## ordered In₀.₇₅Ga₀.₂₅P (#215), tellurium substituting for phosphorus, 12.5% Te substitution
LDA results
calculated largest gap near EF: 0.455 eV
calculated HOMO-LUMO energy gap ΔEHL: 0.000 eV
measured: In0.75Ga0.25P (P63mc): band gap = 1.6 eV (nanostructure, 10 K, photoluminescence assigned to band-to-band emission)

## ScAl₂InO₆ (#146), neutral aluminum vacancy defect (site 2 of 2), 40-atom supercell
MS2 results
calculated largest gap near EF: 2.777 eV
calculated HOMO-LUMO energy gap ΔEHL: 0.232 eV

## InGa2AlSb4 (Pmm2), neutral Al-on-In antisite, under -2.25% of biaxial strain in the (100) plane ({100} on the underlying tetragonal axes), 32-atom cell
HSE06@PBE results
calculated largest gap near EF: 0.803 eV
calculated HOMO-LUMO energy gap ΔEHL: 0.803 eV

## Ga₂AlAs₃ (#186)
optB88-vdW results
calculated largest gap near EF: 0.642 eV
calculated HOMO-LUMO energy gap ΔEHL: 0.642 eV

## Cd2SSe (P3m1), P substituting for S, 1 in 9
HSE06 results
calculated largest gap near EF: 1.271 eV
total spin moment per cell: 1 Bohr magnetons
maximum local spin moment: 0.153 Bohr magnetons

## HfSnS₄ (#164), niobium substituting for hafnium, 1 in every 4 substituted
PBE+D3(BJ) results
remark: doubtful
calculated largest gap near EF: 0.422 eV

## aluminium orthophosphate (#82), silicon substituting for aluminum, biaxial ε∥ = -1.5% on (001), 20% Si
PBEsol+D3 results
calculated largest gap near EF: 5.912 eV
calculated HOMO-LUMO energy gap ΔEHL: 0.000 eV
measured: undoped AlPO4 (phase not stated): optical gap = 8.1 eV

## Al2TeSe (R3m), neutral Se-on-Te antisite, 52-atom cell
HSE06 results
calculated largest gap near EF: 1.604 eV
calculated HOMO-LUMO energy gap ΔEHL: 1.604 eV

## Hf₃S₅Se (#156), tantalum substituting for hafnium (site 3 of 3), 1 in every 12 substituted
r2SCAN+D3(BJ) results
remark: doubtful: the moment doesn't fit the electron count, so bands are partly filled on this k-mesh
calculated largest gap near EF: 0.554 eV
calculated HOMO-LUMO energy gap ΔEHL: 0.000 eV
measured: undoped Hf3S5Se (alloy, P-3m1): band gap = 1.73 eV (300 K, optical absorption edge)

## zinc metasilicate (#44)
PBE+D3(BJ) results
calculated largest gap near EF: 2.713 eV
calculated HOMO-LUMO energy gap ΔEHL: 2.713 eV

## rutile GeO2 (P42/mnm)
r2SCAN0 results
calculated largest gap near EF: 4.223 eV
calculated HOMO-LUMO energy gap ΔEHL: 4.223 eV
measured: band gap = 4.68 eV (rutile)

## lithium hydride (#139), zinc substituting for lithium, 1-in-27 doping, with -1% equibiaxial strain parallel to (001)
r2SCAN+D3(BJ) results
calculated largest gap near EF: 3.094 eV
calculated HOMO-LUMO energy gap ΔEHL: 0.000 eV

## MgSc2S4 (I41/amd)
PBEsol results
calculated largest gap near EF: 1.452 eV
calculated HOMO-LUMO energy gap ΔEHL: 1.452 eV
measured: MgSc2S4 (Fd-3m): band gap = 3.0 eV (powder, 300 K, optical)

## Zr2GeSiO8 (I-4), neutral O vacancy (next to 1 Ge), 24-atom cell
PBE results
calculated largest gap near EF: 2.851 eV
calculated HOMO-LUMO energy gap ΔEHL: 2.851 eV

## LaYAl2O6 (R32), neutral Y-on-La antisite, 40-atom cell
LDA results
calculated largest gap near EF: 4.663 eV
calculated HOMO-LUMO energy gap ΔEHL: 4.663 eV

## 6H-ZnS (P63mc), neutral Zn-on-S antisite (site 1 of 3), 36-atom cell
PBEsol results
remark: doubtful: the moment doesn't fit the electron count, so bands are partly filled on this k-mesh
calculated largest gap near EF: 1.333 eV
calculated HOMO-LUMO energy gap ΔEHL: 0.000 eV
measured: undoped ZnS (6H, P63mc): band gap = 3.84 eV